Simulation summary

| Crystal | Symmetry | System | Method | Remark | Result | observed |
|---|---|---|---|---|---|---|
| CH$_6$F$_6$N$_3$As | R$\bar{3}$m | at a pressure of 3 GPa | r²SCAN+D3(BJ) | doubtful: two programs disagree under rVV10 | theoretical smallest valence-to-conduction band gap at the same k-point 3.923 eV | - |
| CsNaBi$_2$Ti$_4$O$_{12}$ | Amm2 | - | GLLB-SC | - | theoretical smallest valence-to-conduction band gap at the same k-point 4.793 eV | - |
| In$_3$Al$_2$P$_3$Sb$_2$ | Imm2 | - | GW (G₀W₀@HSE06) | - | theoretical smallest valence-to-conduction band gap at the same k-point 1.337 eV | - |
| Mg$_2$PbZnS$_4$ | Pm | - | HSE06 hybrid DFT | - | theoretical smallest valence-to-conduction band gap at the same k-point 2.735 eV; median optical transition energy 6.623 eV | - |
| CdSe | Fm-3m | +1.5% uniaxial strain along [001], other dimensions held | HSE06 hybrid DFT | doubtful | theoretical smallest valence-to-conduction band gap at the same k-point 1.644 eV | unstrained CdSe (wurtzite, P63mc): band gap 1.73 eV (at Γ) |
| MgHg2STe2 | Cm | at 0.5 GPa | RS-DDH | - | theoretical smallest valence-to-conduction band gap at the same k-point 0.800 eV | - |
| NaAlSiS$_4$ | I$\bar{4}$ | - | DD-RSH-CAM | - | theoretical smallest valence-to-conduction band gap at the same k-point 6.056 eV | - |
| InGa6N7 | R3m | - | vdW-DF-C09 | - | theoretical smallest valence-to-conduction band gap at the same k-point 0.760 eV | - |
| SrHgGeSe$_4$ | Ama2 | - | r²SCAN+D3(BJ) | - | theoretical smallest valence-to-conduction band gap at the same k-point 1.476 eV | band gap 2.42 eV (powder) |
| cubic PbHfO3 | Pm-3m | - | evGW0@r²SCAN | - | theoretical smallest valence-to-conduction band gap at the same k-point 3.216 eV; median optical transition energy 6.950 eV | PbHfO3 (perovskite, Pbam): band gap 3.4 eV (optical measurement) |
| CsB$_3$S$_5$ | P1 | [100] axis strained uniaxially by -1.5% | DFT (PBEsol) | - | theoretical smallest valence-to-conduction band gap at the same k-point 2.385 eV | - |
| C$_8$H$_7$BrO$_2$ | P$\bar{1}$ | under biaxial strain of +2% in the (001) plane | r²SCAN+D3(BJ) | - | theoretical smallest valence-to-conduction band gap at the same k-point 2.692 eV | - |
| Pb$_3$CdSSe$_3$ | Imm2 | [100] axis strained uniaxially by -1% | M06-SX | - | theoretical smallest valence-to-conduction band gap at the same k-point 1.720 eV | - |
| In$_3$Al$_3$Se$_2$Te$_4$ | Cm | under biaxial strain of -1% in the (001) plane | r²SCAN+D3(BJ) | - | theoretical smallest valence-to-conduction band gap at the same k-point 1.569 eV | - |
| ordered Sr2Cu2Te0.5S0.5Se2 | P-1, #2 | - | HSE06 hybrid DFT | - | theoretical smallest valence-to-conduction band gap at the same k-point 2.033 eV | - |
| CsVBr6 | F-43m | - | WC | - | theoretical smallest valence-to-conduction band gap at the same k-point 0.398 eV | - |